AlGa$_3$O$_6$ (Cm, No. 8), nitrogen substitutional on oxygen (site 3 of 6), 16.7% N-doped by r²SCAN (remark: doubtful) => total magnetization of the cell 1 μ_B, maximum spin magnetic moment on a single atom 0.565 μ_B
4H-SiC (P63mc), neutral C vacancy (site 1 of 2), 72-atom cell, Si-rich by SevenNet-l3i5 (machine-learned potential) => E$_f$ 2.2 eV
PbRe2O6 (R-3m) by GGA-PBE => electronic DOS in a window of about ±0.4 eV centered on the Fermi energy 0.411 states/eV per atom
scheelite-type lead tungstate, (001) surface, 9.0 Å thick film by GGA-PBEsol => EA 3.9 eV
ZrTe5, neutral Te vacancy (next to 1 Te and 2 Zr) in a sheet, 36-atom cell, Zr-rich by GGA-PBEsol (remark: doubtful: it includes the strain energy of another functional's geometry) => E$_f$ 0.4 eV
In2NAs (P3m1) by GGA-PBE => unit-cell parameter a 3.929 angstrom, lattice parameter c 6.663 angstrom, theoretical density 5.939 g/cm^3, mean nearest-neighbour distance 2.322 angstrom, shortest interatomic contact 2.188 angstrom
Al3Ta3N8 (Pm), neutral Al vacancy (site 3 of 3), 42-atom cell by GGA-PBEsol => total magnetization of the cell 3 μ_B, maximum spin magnetic moment on a single atom 0.489 μ_B
γ-NOTa, (001) surface, 12.8 Å thick film by r²SCAN => ionization potential (IP) 6.3 eV
InSbTe$_3$, two-dimensional crystal by HSE06 (remark: doubtful) => ionization potential (IP) 5.1 eV
Cs2NaScI6 (Fm-3m, cubic) by GGA-PBEsol => unit-cell parameter a 11.85 angstrom, theoretical density 4.367 g/cm^3, mean nearest-neighbour distance 3.142 angstrom, shortest interatomic contact 2.851 angstrom; vs measured: a = 11.917 Å (single crystal, 298 K, single-crystal X-ray diffraction)
Ge$_3$Si$_2$Sn (P2, No. 3), aluminum substitutional on silicon (site 1 of 3), substitution level 1/8 by GGA-PBEsol => theoretical HOMO-LUMO gap 0.000 eV
TiSe (titanium monoselenide), (001) surface slab, approximately 9 Å thick, with S on the outermost Se sites by GGA-PBE => electron work function 3.9 eV
Hf$_2$N$_3$Ti (P-3m1, No. 164), neutral hafnium-on-titanium antisite, supercell size: 24 atoms by GGA-PBEsol => electronic DOS in a window of about ±0.4 eV centered on the Fermi energy 0.324 states/eV per atom
HfSn3O8 (P-42m) by SevenNet-0 (machine-learned potential) => cell volume per atom 12 Å³/atom
AlN$_3$Sc$_2$ (P-3m1, No. 164), (10-10) surface, 5.4 Å thick film by PET-OMat-S (machine-learned potential) => specific surface energy 2.4 J/m2
PbSe$_2$SnTe (R3m, No. 160), bromine substitutional on tellurium, substitution level 1/7 by rVV10 => ΔE$_{sub}$ -1.5 eV